DFT results

AgSr2GeSi2 in Fmmm, neutral Sr monovacancy (next to 2 Ag, 2 Ge and 8 Si), 24 atoms per supercell, pure elements as reference by rMS-RPBEl (remark: doubtful: it includes the strain energy of another functional's geometry) → defect formation energy 3.26 eV
Zr3Sn in Pm-3m, In substituting for Sn, 1 in 8 by vdW-DF3-opt2 (remark: doubtful: it includes the strain energy of another functional's geometry) → energy of substitution 0.49 eV
MoLu2O6 in I-42m, Y-for-Lu substitution, sublattice concentration 1/8 by N12 → calculated maximum gap around the Fermi energy 3.577 eV, calculated energy of the lowest unoccupied state relative to the highest occupied state 3.577 eV
AgAuZr4 in P4/mmm, (101) surface, film 12.5 angstroms in thickness by r²SCAN+rVV10+SOC (remark: doubtful: it includes the strain energy of another functional's geometry) → surface energy per unit area 2.13 J m-2
Mo2TiWTe8 in P-6m2, neutral antisite W on the Mo sublattice, calculated in a cell of 48 atoms by HSE06 → near-Fermi-level density of states (DOS, window half-width ≈ 0.4 eV) 0.120 states/eV per atom
UPO4Cl in Cmcm by PBEsol → lattice parameter along the a axis 5.212 Å, unit-cell edge length b 11.70 Å, c 6.970 Å, theoretical density 5.760 g/cm^3, mean distance to the closest neighbouring atom 1.813 Å, shortest interatomic distance 1.521 Å [expt.: a = 5.229, b = 11.709, c = 6.999 Å (single crystal, crystal structure determination, on the paper's own axes)]
La2RhPdGe4 in Amm2, (110) surface, 6.2 Å film by r2SCAN → near-Fermi-level density of states (DOS, window half-width ≈ 0.2 eV) 0.465 states/eV per atom
Al3Ni2Pd in P4/mmm, (110) surface, film 10.3 angstroms in thickness by v2-sregTM → near-Fermi-level density of states (DOS, window half-width ≈ 0.2 eV) 0.449 states/eV per atom
ZrSnS3Se in P1, W substituting for Sn (5-fold site), 1 in 4 by r²SCAN+rVV10 → lattice parameter along the a axis 3.699 Å, unit-cell edge length b 6.433 Å, c 12.39 Å, mean dopant-site bond length (CN = 5) 2.428 Å, change in average atomic volume -1.880 %
Ga5NPAs3 in Imm2, (100) surface, film 7.6 angstroms in thickness by HSE06 → mean distance to the closest neighbouring atom 2.255 Å, z_max − z_min of the slab's atomic positions 7.048 Å, shortest interatomic distance 1.912 Å
In2Li2STe3 in C2, Bi-for-Te substitution (site 1 of 2), sublattice concentration 1/12 by N12 (remark: doubtful: it includes the strain energy of another functional's geometry) → energy of substitution 1.71 eV
BaBi3 in Pm-3m, Sb substituting for Bi, 1 in 24 by PBEsol → energy of substitution 0.07 eV
famatinite Cu3SbS4 in I-42m, Au-for-Sb substitution, sublattice concentration 1/4 by r2SCAN → lattice parameter along the a axis 5.361 Å, c 10.64 Å, mean dopant-site bond length (CN = 4) 2.407 Å, change in average atomic volume -1.266 %
Ni4Co3Fe2 in C2/m, (001) surface, film 10.5 angstroms in thickness by HISS (remark: doubtful: it includes the strain energy of another functional's geometry) → surface energy per unit area 1.39 J m-2
Pd2MnO6 in P-31m, sheet, layer number N = 1 by HSE12 → magnetic moment 0.33 μ_B/atom
Zr2Mn2AgLiS8 in Imm2 by HSE06 (remark: not the ground state; doubtful: it includes the strain energy of another functional's geometry) → formation enthalpy -1.18 eV/atom